- NdCuTe2 [P21/c, no. 14]: HSE06 hybrid DFT (remark: 4f levels left out) calculated Eg^dir 1.17 eV, calculated Eg (with SOC) 0.94 eV
- ordered Mg0.25Hg0.25Zn0.5O [I-42m, no. 121]: HSE06 hybrid DFT calculated Eg^dir 1.77 eV
- ordered Mg0.4Zn0.6Se0.2S0.8 [I-4m2, no. 119]: HSE06 hybrid DFT calculated Eg^dir 3.53 eV, calculated Eg (with SOC) 3.46 eV
- Ag2PbGeS4 [Ama2, no. 40]: HSE06 hybrid DFT calculated Eg^dir 2.34 eV, calculated Eg (with SOC) 1.85 eV [lab value: band gap 1.82 eV (absorption onset)]
- tetragonal SiS2: HSE06 hybrid DFT calculated Eg^dir 4.42 eV, ρ_calc 2.26 g/cm³, formation energy with respect to competing phases 55 meV per atom [lab value: SiS2 (orthorhombic, Ibam): density 2.02 g/cm³]
- ordered Hg0.25Cd0.75Te [P-43m, no. 215]: HSE06 hybrid DFT calculated Eg^dir 1.12 eV, calculated Eg (with SOC) 0.82 eV [lab value: Hg0.25Cd0.75Te (alloy, F-43m): optical gap 1.03 eV (film, electrodeposited, annealed at 300 C, optical absorption), optical gap 1.15 eV (film, electrodeposited as x = 0.72, annealed at 300 C with Hg loss, optical absorption)]
- Ba2GeS4 [Pnma, no. 62]: r2SCAN meta-GGA calculated Eg^dir 2.77 eV
- Sc4O4SeS2 [Amm2, no. 38]: HSE06 hybrid DFT calculated Eg^dir 2.20 eV
- ZnSnSbAs [Cc, no. 9]: HSE06 hybrid DFT calculated Eg^dir 0.52 eV
- wurtzite BeO [P63mc]: HSE06 hybrid DFT calculated Eg^dir 9.52 eV [lab value: band gap 10.4 eV]
- In3PTe3 [R3m, no. 160]: HSE06 hybrid DFT calculated Eg^dir 1.62 eV
- GaS [R3m]: HSE06+D3 calculated Eg^dir 2.71 eV, ρ_calc 4.06 g/cm³, formation energy with respect to competing phases -86 meV per atom [lab value: GaS (hexagonal, P63/mmc): density 3.75 g/cm³; GaS (phase not stated): smallest direct gap 3.05 eV (single crystal, 77 K)]
- KGdS4 [P4/nbm, no. 125]: HSE06 hybrid DFT calculated Eg^dir 2.61 eV
- LaYV2O8 [I-4m2, no. 119]: HSE06 hybrid DFT calculated Eg^dir 4.64 eV, ρ_calc 4.46 g/cm³, formation energy with respect to competing phases 18 meV per atom
- scheelite-type DyVO4: HSE06 hybrid DFT (remark: 4f levels left out) calculated Eg^dir 4.36 eV, calculated Eg (with SOC) 4.35 eV [lab value: DyVO4 (I41/amd): band gap 3.65 eV (powder, diffuse reflectance), optical gap 3.72 eV (roughly, at an unstated temperature, by diffuse reflectance, on a polycrystal)]
- BaNb2O3(PO4)2 [R-3c, no. 167]: HSE06 hybrid DFT calculated Eg^dir 4.09 eV, ρ_calc 4.13 g/cm³, formation energy with respect to competing phases -4 meV per atom [lab value: BaNb2O3(PO4)2 (R-3m): band gap 3.55 eV (powder, UV/Vis spectroscopy)]
- MgZnSi2P4 [I-4]: HSEsol calculated Eg^dir 1.89 eV, ρ_calc 2.86 g/cm³, formation energy with respect to competing phases 16 meV per atom
- Sr6Y2Al4O15 [C2]: HSE06 hybrid DFT calculated Eg^dir 5.82 eV, calculated Eg (with SOC) 5.73 eV, ρ_calc 4.50 g/cm³, formation energy with respect to competing phases -4 meV per atom
- Ba2CdAs2 [Cmc21, no. 36]: HSE06+D3 calculated Eg^dir 1.18 eV, calculated Eg (with SOC) 1.12 eV, ρ_calc 5.79 g/cm³, formation energy with respect to competing phases -49 meV per atom
- Lu3B5O12 [Pmna]: HSE06 hybrid DFT calculated Eg^dir 7.24 eV
- Ba2SeO5 [I4mm, no. 107]: HSE06+D3 calculated Eg^dir 4.03 eV, calculated Eg (with SOC) 4.03 eV, ρ_calc 5.46 g/cm³, formation energy with respect to competing phases 47 meV per atom
- SrZrF6 [Cmme]: HSE06 hybrid DFT calculated Eg^dir 8.72 eV
- rock-salt CaPo: HSE06 hybrid DFT calculated Eg^dir 2.41 eV, ρ_calc 5.92 g/cm³, formation energy with respect to competing phases -453 meV per atom [lab value: density 6.04 g/cm³ (halite type)]
- ordered CuIn0.5Al0.5SeS [C2, no. 5]: HSE06 hybrid DFT calculated Eg^dir 1.79 eV, ρ_calc 4.70 g/cm³, formation energy with respect to competing phases 43 meV per atom
- CdSb4Te7 [P-3m1, no. 164]: HSE06+D3 calculated Eg^dir 0.30 eV, ρ_calc 6.94 g/cm³, formation energy with respect to competing phases 9 meV per atom
- Bi2O2(SO3) [P1, no. 1]: r2SCANh calculated Eg^dir 3.84 eV, calculated Eg (with SOC) 2.56 eV, ρ_calc 7.60 g/cm³, formation energy with respect to competing phases 106 meV per atom
- AgCuAl2Se4 [I-4]: HSE06 hybrid DFT calculated Eg^dir 2.23 eV
- Ba2ZnWO6 [Fm-3m]: HSE06 hybrid DFT calculated Eg^dir 4.64 eV, calculated Eg (with SOC) 4.55 eV, ρ_calc 7.68 g/cm³, formation energy with respect to competing phases -4 meV per atom
- CsScMo2O8 [P-3m1, no. 164]: HSE06 hybrid DFT calculated Eg^dir 5.21 eV, calculated Eg (with SOC) 5.19 eV
- Sc2Ti2O7 [C2/m, no. 12]: HSE06 hybrid DFT calculated Eg^dir 5.58 eV
- Cs2Pd3Se4 [Fmmm, no. 69]: HSE06 hybrid DFT calculated Eg^dir 2.08 eV
- K2Cu9CdV6O26 [Pm, no. 6]: r2SCAN+U calculated Eg^dir 1.79 eV